Calculated properties

Crystal  Symmetry  Case  Functional  Remark  Average volume per atom [Å³ per atom]  lab value
TlF  No. 225  -  DFT-PBE  -  23.2  TlF (Pma2): volume 21.63 Å³/atom (diffraction)
In4GaP3As2  R3m  -  GFN1-xTB (tight binding)  -  26.0  -
high quartz (SiO₂)  -  [11̄00] axis strained uniaxially by -1.5%  DFT-PBEsol  -  13.8  unstrained SiO2 (P6222): volume 13.23 Å³/atom (diffraction)
Co₂RhFe₃  No. 51  -  DFT-PBE  -  12.2  -
RuTiPb₂O₆  No. 25  -1.6% (001) biaxial strain  DFT-PBE  -  12.5  -
Ru₂SrBaO₆  No. 123  -  SevenNet-0 (machine-learned potential)  -  13.0  -
CoFeMn₂  No. 123  -  DFT-PBEsol  -  10.8  -
TaCu₃Se₂Te₂  No. 35  -  PET-OMat-S (machine-learned potential)  -  25.2  -
ordered Ge₀.₂₅Si₀.₇₅  No. 115  -  vdW-DF2  -  22.7  -
NbZrBa₂O₆  No. 123  [100] axis strained uniaxially by +2%  MACE-MPA-0 (machine-learned potential)  -  15.0  -
WCrN₂  No. 164  -  DFT-PBE  doubtful  9.3  -
GeSi₂O₆  No. 21  +2% (010) biaxial strain  rigid-ion Morse (force field)  -  15.1  -
Sn₃GeSi₂N₈  No. 6  -  PET-OMAD-S (machine-learned potential)  -  13.6  -
PtRbCsCl₆  No. 216  -  PET-MAD-S 1.6 (machine-learned potential)  -  29.3  -
Al3NPAs  P3m1  -1.2% uniaxial strain along [0001]  PET-OMat-S+D3(BJ) (machine-learned potential)  -  17.3  -
LaGd3O4Cl4  Amm2  -  PBE+U  -  18.4  -
Ba₃Si₄  No. 136  +1.5% (110) biaxial strain  DFT-PBEsol  -  30.3  -
YGaIn₂N₄  No. 8  -  PET-OMat-S (machine-learned potential)  -  15.5  -
Li₂Cl₃  No. 167  -  MACE-MPA-0 (machine-learned potential)  -  20.2  -
B2NAs  P-6m2  -  r2SCAN+rVV10  -  13.5  -
B₈N₇P  No. 8  [100] axis strained uniaxially by -0.8%  PET-MAD-S 1.6 (machine-learned potential)  -  6.5  -
In₆PAs₅  No. 8  -3% (100) biaxial strain  MACE-MPA-0 (machine-learned potential)  -  28.5  -
PbGeSi2N4O2  P1  -  DFT-PBE  -  14.4  -
Ge₂SiN₄  No. 122  -  PET-OMat-S (machine-learned potential)  -  11.0  -
AlSc₆N₇  No. 12  -  r2SCAN+rVV10  -  10.9  -
Ni₃Pd₃GeSi₂  No. 174  -2% (0001) biaxial strain  WC  -  12.6  -
BiInTa2Se8  P2  at 0.5 GPa  PBE+D3(BJ)  -  24.4  -
SnGe₂Si₃N₈  No. 6  -  MACE-MPA-0 (machine-learned potential)  -  12.2  -
Ga₃In₂PAs₄  No. 160  -  DFT-PBEsol  -  24.3  -
double perovskite WZnSr₂O₆  No. 14  +1.5% (001) biaxial strain  PET-OMat-S (machine-learned potential)  -  13.2  unstrained WZnSr2O6 (P21/c): volume 12.52 Å³/atom (diffraction)
L10 CuNi  -  -  DFT (LDA)  -  10.4  -
CrAgS₂  No. 160  magnetic ordering: ferromagnetic  DFT-PBEsol  -  17.4  CrAgS2 (R3m): volume 18.11 Å³/atom (diffraction)